DFT results

HgCoC4N4Se4 (I-4) by PBEsol → highest spin moment of any atom 2.250 Bohr magnetons
NiBa2B2O6 (C2/m) by HSE06 → highest spin moment of any atom 1.773 Bohr magnetons
3R-CuLaO2, arsenic at the copper position, substituted fraction x = 1/8 by B3LYP (remark: doubtful: differences from other cells or methods may come from unequal k-meshes, smearings or other settings) → highest spin moment of any atom 0.497 Bohr magnetons
MnPtNi2N (P4/mmm), Cr substituting for Mn, 1 in 8 by HSE06 → highest spin moment of any atom 3.617 Bohr magnetons
CoCeSi (P4/nmm) by PBEsol → highest spin moment of any atom 0.618 Bohr magnetons
VCsS2O8 (P-3) by EV93 → highest spin moment of any atom 1.877 Bohr magnetons
(110)-oriented Al5Pd4Mn surface (P4/mmm), slab thickness = 4.3 Å by r2SCAN → highest spin moment of any atom 4.062 Bohr magnetons
NpAl3 (Pm-3m) by vdW-DF2 → highest spin moment of any atom 3.665 Bohr magnetons [observed: ordered moment = 1.3 μB (polycrystal, for Np, neutron diffraction and 237Np Mössbauer spectroscopy)]
Fr3IrF6 (Fm-3m), neutral Ir interstitial, 30-atom cell by EV93 (remark: doubtful: differences from other cells or methods may come from unequal k-meshes, smearings or other settings) → highest spin moment of any atom 0.924 Bohr magnetons
Cu4AgDy (F-43m) by MS0 → highest spin moment of any atom 4.523 Bohr magnetons
Zn5Cd3Te8 (Pmm2), neutral zinc antisite on the tellurium site (site 2 of 6), supercell size: 32 atoms by DD-RSH-CAM → highest spin moment of any atom 0.246 Bohr magnetons
(11-20)-oriented TiCdInCl6 surface (P312), slab thickness = 6.6 Å by HSE06 → highest spin moment of any atom 0.832 Bohr magnetons
Ni2SiO4 (Fd-3m), Hf substituting for Ni, 1 in 8 by r2SCAN → highest spin moment of any atom 1.652 Bohr magnetons
Ni7Ti (Fm-3m) by HSE06 → highest spin moment of any atom 1.283 Bohr magnetons
MoBr4 (C2/m) by r2SCAN → highest spin moment of any atom 0.827 Bohr magnetons
MnCrY2O6 (P21/c) by HSEsol (remark: not the ground state) → highest spin moment of any atom 3.448 Bohr magnetons
Mn3Ga4 (R-3m), (10-11) surface, 3.5 Å film by r2SCAN → highest spin moment of any atom 4.082 Bohr magnetons
tetragonal Mo3Gd2O12 by PBEsol → highest spin moment of any atom 6.859 Bohr magnetons
V2SrBa3O8 (Amm2) by vdW-DF (remark: doubtful: the result may owe much to the strain of another method's geometry) → highest spin moment of any atom 0.893 Bohr magnetons
MoLaO4 (I41/amd) by r2SCAN → highest spin moment of any atom 0.507 Bohr magnetons
(100)-oriented CrBa2O3F surface (P4/nmm), slab thickness = 9.8 Å by PBEsol → highest spin moment of any atom 2.348 Bohr magnetons
MnC2O6 (R-3) by HSE06 → highest spin moment of any atom 2.818 Bohr magnetons
Fe6Ga2Al (C2/m), (100) surface, 3.9 Å film by r²SCAN+rVV10 → highest spin moment of any atom 3.208 Bohr magnetons
Tl2MnCl2Br4 (I4/mmm) by PBEsol+SOC → highest spin moment of any atom 2.936 Bohr magnetons, max. abs. orbital moment on a single atom 0.061 Bohr magnetons
(001)-oriented NiAgO2 surface (C2/c), slab thickness = 7.4 Å by HSE12 → highest spin moment of any atom 1.027 Bohr magnetons
PtMnSeS3 (Pm) by HSE06 (remark: not the ground state) → highest spin moment of any atom 3.592 Bohr magnetons
(001)-oriented SnCr4S8 surface (F-43m), slab thickness = 10.0 Å by HSE06 → highest spin moment of any atom 2.985 Bohr magnetons
(100)-oriented FeSnMgF6 surface (C2), slab thickness = 7.9 Å by r2SCAN → highest spin moment of any atom 3.506 Bohr magnetons
Li2MgSi (F-43m), neutral Mg vacancy, 64-atom cell by HSE06 → highest spin moment of any atom 0.052 Bohr magnetons
CrCs2F6 (Fm-3m) by HSE06 → highest spin moment of any atom 1.982 Bohr magnetons
chalcopyrite AlCuSe2, titanium at the copper position, substituted fraction x = 1/10 by r²SCAN50 → highest spin moment of any atom 1.673 Bohr magnetons
ZrMnSrN3, (110) film, approximately 9 Å thick, indexed in the ordered unit cell, with Ba on the outermost Sr sites by HISS → highest spin moment of any atom 2.964 Bohr magnetons